α-PbO2-type germanium dioxide
functional: RPA@r2SCAN
remark: doubtful: it includes the strain energy of another functional's geometry
formation energy: -1.84 eV per atom
lab value: GeO2 (P3121): formation enthalpy = -550 kJ/mol, or -1.9 eV/atom (298 K, thermochemical tables)

Ca5P8 (calcium phosphide) (space group C2/m)
functional: rev-vdW-DF2
remark: doubtful: it includes the strain energy of another functional's geometry
formation energy: -0.97 eV per atom

Sr2Ir3Rh (space group R-3m)
functional: LDA
remark: doubtful: it includes the strain energy of another functional's geometry
formation energy: -0.24 eV per atom

ZrTa2C3 (zirconium tantalum carbide) (space group Immm)
functional: MS2
remark: doubtful: it includes the strain energy of another functional's geometry
formation energy: -0.73 eV per atom

Ca-Cu compound Ca4Cu (space group Pm-3m)
functional: r2SCAN
formation energy: 0.01 eV per atom

In5NP3As (space group Imm2)
functional: HSE06
remark: doubtful: it includes the strain energy of another functional's geometry
formation energy: -0.16 eV per atom

Zr-V-In compound Zr2VIn (space group P4/mmm)
functional: LDA
formation energy: -0.14 eV per atom

alpha-lead dioxide
functional: rev-vdW-DF2
remark: doubtful: it includes the strain energy of another functional's geometry
formation energy: -1.02 eV per atom
lab value: formation enthalpy = -63.2 kcal/mol (α, 298 K)

K2SrOsO6 (potassium strontium osmium oxide) (space group Fm-3m)
functional: r2SCAN
formation energy: -1.83 eV per atom

CaAgInSe3 (space group Cm)
functional: optB86b-vdW
remark: doubtful: it includes the strain energy of another functional's geometry
formation energy: -0.79 eV per atom

Pd-Ag-Sn compound Pd2AgSn (space group P4/mmm)
functional: RPA@r2SCAN
formation energy: -0.35 eV per atom

sodium thioarsenate (space group I-43m)
functional: HSE06
formation energy: -0.84 eV per atom

Cd2AlBiO6 (cadmium aluminum bismuth oxide) (space group R3)
functional: MS1
remark: doubtful: it includes the strain energy of another functional's geometry
formation energy: -1.45 eV per atom

Ba4PC (space group P2/m)
functional: optB86b-vdW
remark: doubtful: it includes the strain energy of another functional's geometry
formation energy: -0.18 eV per atom

Ag3TaSSe3 (space group R3m)
functional: r2SCAN
formation energy: -0.52 eV per atom

YHSe2 (space group Pmn2_1)
functional: optB88-vdW
formation energy: -1.21 eV per atom

Rb2CaZnF6 (space group Fm-3m)
functional: r2SCAN+D3(BJ)
formation energy: -3.31 eV per atom

Ta-W-Ru compound Ta4WRu3 (space group P4/mmm)
functional: mBEEF
formation energy: -0.32 eV per atom

Mg2Cd2HgSe5 (magnesium cadmium mercury selenide) (space group Imm2)
functional: PBEsol+D3
formation energy: -0.73 eV per atom

Cs3Au2I (cesium gold iodide) (space group P4/mmm)
functional: r2SCAN
formation energy: -0.87 eV per atom

Ta4CuGa (space group I422)
functional: r2SCAN-L
formation energy: -0.12 eV per atom

Li-Sr-Ca-Bi compound Li2SrCaBi2 (space group P-3m1)
functional: PBEsol
formation energy: -0.85 eV per atom

K2GeH6 (space group P-3m1)
functional: r2SCAN
formation energy: -0.07 eV per atom

KHIBr (space group P6_3mc)
functional: r2SCAN+D3(BJ)
formation energy: -1.12 eV per atom